Calculated properties

With r2SCAN meta-GGA, we obtain for the (110) surface plane of L12 Ir3Ti a surface energy γ of 3.02 J/m2.
Calculations on VBiPbO5 (space group C2/m, no. 12) with r2SCAN+rVV10 yield a density of 7.53 g/cm^3, an energy relative to competing phases of 19 meV atom⁻¹ and a cohesive energy per atom of 5.07 eV per atom.
With r2SCAN meta-GGA, we obtain for SnTiO3 (space group R3m, no. 160) a volume of 12.6 Å³ per atom.
With learned potential, on a structure that it relaxed and DFT didn't, we obtain for the (110) surface plane of L21 InTiCu2 a Cl adsorption energy from a machine-learned potential (structure relaxed with the same potential) of -2.12 eV, an energy of adsorption of OH from a machine-learning force field (MLFF) at the MLFF-relaxed geometry of -1.30 eV and a chlorine adsorption energy minus OH adsorption energy, relaxed and evaluated with a machine-learning interatomic potential of -0.81 eV.
With r2SCAN meta-GGA, we obtain for Cr8V4B16H (space group Cmm2, no. 35) (treated as non-magnetic) a calculated electronic band gap of 0.00 eV.
Calculations on GaSb:Si ([Si] = 10^19 cm⁻³, growth temperature 700 °C, anion share 0) with VASP (PBEsol with hybrid band edges) (remark: in holes, at the solubility limit) yield a log10 of the doping limit per cubic centimeter of 19.96.
Calculations on Rh5Ba2B4 (space group Fmmm, no. 69) with r2SCAN meta-GGA yield a magnetic moment of 0.00 μ_B/atom.
As measured, NbSe2Cl2 (P-1) has a volume of 23.68 Å³/atom (diffraction). Calculations on NbSe2Cl2 (space group P-1, no. 2) with r2SCAN+rVV10 yield a volume of 23.8 Å³ per atom.
With r2SCAN+rVV10, we obtain for CsSiHSe (space group C2/m) a density of 3.84 g/cm^3 and a cohesive energy per atom of 3.38 eV per atom.
When IrZrSb (F-43m) is measured, the optical gap is 1.9 eV (diffuse reflectance). With HSE06 hybrid DFT, we obtain for IrZrSb (space group F-43m, no. 216) a calculated electronic band gap of 2.09 eV.
With r2SCAN meta-GGA, we obtain for IrMgNaH6 (space group F-43m, no. 216) a volume of 8.8 Å³ per atom.
Calculations on Ag11Sb (space group R-3m) with r2SCAN meta-GGA yield a calculated electronic band gap of 0.00 eV.
With G0W0 with spin-orbit coupling, we obtain for ordered Mg0.8Hg0.2Cl2 (space group R-3m, no. 166) a calculated electronic band gap of 4.66 eV.
With r2SCAN meta-GGA, we obtain for LuYTi4Ge2 (space group Amm2) a volume of 19.7 Å³ per atom.
Calculations on alpha-Ni2ThP2 with r2SCAN meta-GGA yield a volume of 15.8 Å³ per atom.
As measured, AlLiO2 (P41212) has a density of 2.55 g/cm³ (γ). With r2SCAN meta-GGA, we obtain for tetragonal γ-AlLiO2 a density of 2.63 g/cm^3, an energy relative to competing phases of 14 meV atom⁻¹ and a cohesive energy per atom of 5.67 eV per atom.
Calculations on InLuO3 (space group R-3, no. 148) with HSE06 hybrid DFT yield a calculated lowest direct bandgap of 4.55 eV.
With HSE06 hybrid DFT, we obtain for rosiaite-type SrSb2O6 a calculated lowest direct bandgap of 5.11 eV.
Calculations on YInF6 (space group R-3) with r2SCAN+rVV10 yield a volume of 15.3 Å³ per atom.
Calculations on BaSrPt2 (space group Pmmn) with r2SCAN+rVV10 yield a heat of formation of -0.81 eV per atom.
Calculations on PtLuTe (space group P4/nmm, no. 129) with r2SCAN meta-GGA yield a heat of formation of -1.16 eV per atom.
With r2SCAN+rVV10, we obtain for Hg2Ta2Ti2C3 (space group P-3m1, no. 164) a density of 12.08 g/cm^3, an energy relative to competing phases of 30 meV atom⁻¹, a cohesive energy per atom of 6.37 eV per atom and a DOS at the Fermi level of 0.34 per eV per atom.
With GGA-PBE, we obtain for H in Rh at +0.2 GPa (c_Pd = 2 ppm, T = 150 °C) (remark: positive pressure is hydrostatic tension) an E_mig of 0.479 eV and a trap binding energy (EB) of 0.0287 eV.
With r2SCAN meta-GGA, we obtain for V5Sb4 (space group I4/m, no. 87) (treated as non-magnetic) a volume of 18.6 Å³ per atom.
Calculations on GaInSb2 with −1.7% applied strain with HSE with spin-orbit coupling, exact exchange interpolated by composition yield an energy offset of the lowest satellite valley (X or L) of 0.244 eV.
With VASP (PBEsol with hybrid band edges), we obtain for GaAs:Zn ([Zn] = 10^18.5 cm⁻³, growth temperature 400 °C, anion share 0.67) a log10 of the p-type carrier density in 1/cm³ of 18.50, an acceptor ionisation energy of 0.0223 eV and a supersaturation of the dopant of -0.165 eV.
Calculations on half-Heusler PtMgSb with r2SCAN meta-GGA yield a heat of formation of -0.79 eV per atom.
Calculations on InFeRh2 (space group Fm-3m, no. 225) with r2SCAN meta-GGA yield a magnetic moment of 1.13 μ_B/atom.
With VASP (RPBE), we obtain for Ni3Cu/Ni(111) at 50 °C a minimum site-exchange energy with the second layer of 0.12 eV, a ΔE for CO adsorption of -1.58 eV, a C–O stretching frequency of atop CO of 2042 cm-1 and a θ(CO) of 0.50 ML.
With VASP (PBEsol with hybrid band edges), we obtain for SnO:Na ([Na] = 10^17 cm⁻³, growth temperature 450 °C, anion share 0) an acceptor ionisation energy of 0.0606 eV.
Measurements on MnV (Pm-3m) find a volume of 12.19 Å³/atom (diffraction). Calculations on MnV (space group Pm-3m, no. 221) with r2SCAN meta-GGA yield a volume of 13.2 Å³ per atom.
Calculations on X2-Sc2SiO5 (space group C2/c, no. 15) with r2SCAN meta-GGA yield a magnetic moment of 0.00 μ_B/atom.